DFT results

formula	symmetry	system	experimental value	theory	remark	result
CaIr2C2	Fddd	-	-	DFT-LDA	doubtful: it includes the strain energy of another functional's geometry	ΔHf 0.1 eV/atom
SiS₂F₅	C2/m, #12	-	-	r2SCAN+D3(BJ)	-	D(E) averaged from about 0.2 eV below to about 0.2 eV above EF 0.152 states/eV per atom
BaZnGe	P-6m2, #187	-	-	r2SCAN meta-GGA	-	D(E) averaged from about 0.2 eV below to about 0.2 eV above EF 0.384 states/eV per atom; mean Fermi speed 1.974 10⁵ m/s
BaAgZn₂Ga	Imm2, #44	pressure: 3 GPa	-	r2SCAN+SOC	-	atomic volume 21 A^3/atom
MgCdZn₂O₄	I-4m2, #119	ε_biax = +1% in the (001) plane	-	DFT-LDA	-	calculated Eg^dir 2.333 eV
K3RbBeAs2	R3m	on the lattice of K3RbBeP2	-	GGA-PBEsol	without LO-TO splitting	highest phonon wavenumber at q = 0 (without LO–TO splitting) 807 1/cm
CsZnSb	P6₃/mmc, #194	-	-	RS-DDH+SOC	-	calculated Eg^dir 0.869 eV
HfTa₂Ru₃	P4/mmm, #123	-	-	HISS	-	calculated electronic band gap 0.0 eV
InTe (indium monotelluride)	Fm-3m, #225	ε_biax = +2.4% in the (111) plane	-	rSCAN	-	D(E) averaged from about 0.2 eV below to about 0.2 eV above EF 0.494 states/eV per atom; mean Fermi speed 9.115 10⁵ m/s; average in-plane stress (σxx + σyy)/2 (tensile > 0) 1.448 GPa
SnSi₅	Cmc2₁, #36	-	-	GFN1-xTB (tight binding)	-	Hill-averaged shear modulus GH 29.35 GPa; E_Hill 77.54 GPa; Poisson's ratio (Voigt–Reuss–Hill average) 0.321; hardness (Vickers, empirical estimate) 4.432 GPa; aggregate compressional wave velocity VP 6.211 km/s; speed of sound (shear waves, polycrystal) 3.188 km/s
chalcopyrite zinc germanium arsenide	-	-1% strain applied along the [100] axis	unstrained ZnGeAs2 (I-42d): highest zone-centre phonon = 276 cm⁻¹ (room-temperature micro-Raman)	HSE06 hybrid DFT	without LO-TO splitting	highest phonon wavenumber at q = 0 (without LO–TO splitting) 280 1/cm
Ti₂Pt₂S₃Se₅	Pm, #6	+2.25% strain applied along the [001] axis	-	optB86b-vdW	-	D(E) averaged from about 0.4 eV below to about 0.4 eV above EF 0.298 states/eV per atom